Calculated properties

Experimentally, Ni (Fm-3m) has a bulk modulus of 190 GPa (fcc). fcc Ni was studied in GGA-PBE, where its B0 equals 206 GPa. Within GGA-PBEsol, SnTe2Zn (space group R-3m, No. 166) (at 2 GPa) is found to have a cell volume per atom of 25 Å^3/atom. In experiments on La2Mn2O3Se2 (I4/mmm), the ordered moment is 4.147 μB (for Mn, 6 K, neutron powder diffraction). La2Mn2O3Se2 (space group I4/mmm, No. 139) (spins ferromagnetic) was studied in TPSS, where its DOS within ~0.2 eV of EF equals 0.153 states/eV per atom, its spin polarisation in the vicinity of the Fermi level equals 37.93 % and its largest on-site spin moment equals 4.285 μ_B. A sheet of Cl2IPSc2 (+3% biaxial strain in its plane) was studied in GGA-PBE, where its ionization potential equals 4.9 eV. In4ScAlN6 (space group P3m1) was studied in GGA-PBEsol (remark: doubtful), where its E_f equals -0.5 eV per atom. Within GGA-PBE, Al9Ta2Ti (space group Fmmm, No. 69) is found to have a calculated density of 5.653 g/cm³, a ⟨dNN⟩ of 2.715 Å, a lattice constant a of 5.451 Å, a unit-cell edge length b of 8.604 Å, a unit-cell edge length c of 16.35 Å and a ⟨dNN⟩ (Ti site, 12-fold coordination) of 2.828 Å. Within PET-MAD-S 1.6 (machine-learned potential), Sn3As4 (space group P63/m) is found to have a cell volume per atom of 33 Å^3/atom. Within PET-MAD-S 1.6 (machine-learned potential), Sr2Hg4CdIn (space group R-3m) is found to have a B0 of 39 GPa. Within GGA-PBE, MoN2W (space group P63/mmc, No. 194) is found to have a cell volume per atom of 10 Å^3/atom. Sb2RuAlO6 (space group C2/m) (at 12 GPa) was studied in PET-OMat-S (machine-learned potential), where its cell volume per atom equals 11 Å^3/atom. Within MACE-MPA-0 (machine-learned potential), AlGa2In2N5 (space group Imm2, No. 44) is found to have a B0 of 143 GPa. monoclinic HNaO (space group P21/m, No. 11) (+2.25% biaxial strain in the (010) plane) was studied in GW (G0W0 from PBE), where its calculated Eg equals 5.7 eV.